First-principles data

When LuCoGa₅ (P4/mmm) is calculated with DFT (LDA), the calculated E_gap is 0.0 eV. Measurements on LuCoGa5 (P4/mmm) find a band gap of 0 eV (a metal, no gap).
When YSeCl (Pmmn) is calculated with r2SCAN+D3(BJ), the calculated E_gap is 2.7 eV.
We ran DFT-PBEsol on Ta₄VPd (Amm2) (+2% uniaxial strain along [100]) and found that its calculated E_gap is 0.0 eV.
When Fe₅Co₆In (Immm) (+1.6% biaxial strain in the (001) plane, other dimensions held) is calculated with DFT-HSE06, the calculated E_gap is 0.0 eV.
When TaNb₂MoC₄ (Cm) (+5.4% shear strain between [100] and [010]) is calculated with r2SCAN+SOC, the calculated E_gap is 0.0 eV.
When chalcopyrite AgInTe₂ (-0.5% biaxial strain in the (100) plane) is calculated with HSEsol, the calculated E_gap is 0.9 eV. Experimentally, unstrained AgInTe2 (chalcopyrite, I-42d) has a band gap of 0.96 eV.
When Ba2HfTaO6 (P4/mmm) is calculated with DFT-HSE06, the calculated E_gap is 0.0 eV.
We ran DFT-HSE06 on Zr₂Fe₂GeSb (I4̄2d) and found that its calculated E_gap is 0.0 eV.
When NaHg₂GaS₄ (I4̄2m) (+0.75% biaxial strain in the (001) plane) is calculated with DFT-HSE06, the calculated E_gap is 1.7 eV.
When Mg3Cd2HgTe6 (Cm) is calculated with M06-SX, the calculated E_gap is 2.0 eV.
We ran PBEsol+DMFT on Y₂FeAl₄Ge₂ (I4/mmm) and found that its calculated E_gap is 0.0 eV.
We ran HSE06+D3(BJ) on InAlTeO₂ (Cm) and found that its calculated E_gap is 0.0 eV.